DFT results

DFT-LDA run on NiBr2 (space group R-3m), sheet, 2 layers finished: ionization potential = 5.97 eV
DFT (PBE) run on ZrTa2C3 (space group Pmmn), (010) surface, 4.6 Å film finished: mean nearest-neighbor separation = 2.185 Å, vertical distance between the film's topmost and bottommost nuclei = 2.330 Å, minimum distance between any two atoms = 2.127 Å
DFT (PBEsol) run on CdZn5Se5Te (space group Cm) finished: bulk modulus = 59 GPa
DFT (PBE) run on ordered AlSe₀.₅S₀.₅ (space group Pmn2₁) finished: unit-cell parameter a = 3.750 Å, b-axis lattice constant = 5.807 Å, lattice parameter c = 9.372 Å, D_calc = 2.685 g/cm³, mean nearest-neighbor separation = 2.357 Å, minimum distance between any two atoms = 2.328 Å
PET-OMAD-S+D3(BJ) (machine-learned potential) run on ordered Zr₀.₇₅Ti₀.₂₅Se₂ (space group Pmm2) finished: formation energy per atom = -1.12 eV/atom
DFT (PBE) run on LaSi₂NbO₈ (space group I4̄m2) finished: isotropic shear modulus μ (Hill approximation) = 61.75 GPa, E_VRH = 165.1 GPa, C11 = 298.5 GPa, C12 = 46.58 GPa, C13 = 114.8 GPa
DFT-LDA run on ordered Ge₀.₇₅Si₀.₂₅(100) surface (space group P4̄m2), 5.9 Å film, hydrogen-capped finished: ionization potential = 4.69 eV
r2SCAN meta-GGA run on FeNi(101̄1) surface (space group R3̄m), 4.3 Å film finished: net magnetic moment μ = 1.82 μ_B/atom
DFT (PBE) run on GaInS₃(010) surface (space group Cm), 7.7 Å film finished: calculated Eg = 1.92 eV [observed: bulk GaInS3 (P61): band gap = 2.73 eV (imaging spectroscopic ellipsometry)]
PET-OMAD-S (machine-learned potential) run on InTlI₂, 2D form finished: mixing energy relative to isostructural InI and TlI sheets = -1.456 meV/atom
DFT-LDA run on La₂SbBi (space group R3̄m), neutral antimony vacancy, 28-atom cell, from the pure elements (remark: doubtful: it includes the strain energy of another functional's geometry) finished: defect formation enthalpy ΔHf = 3.32 eV
PET-OMAD-S (machine-learned potential) run on Hf2VC3 (space group P2/m) finished: isotropic shear modulus μ (Hill approximation) = 175.8 GPa, E_VRH = 430.4 GPa, Poisson's ratio from the Hill-averaged bulk and shear moduli = 0.224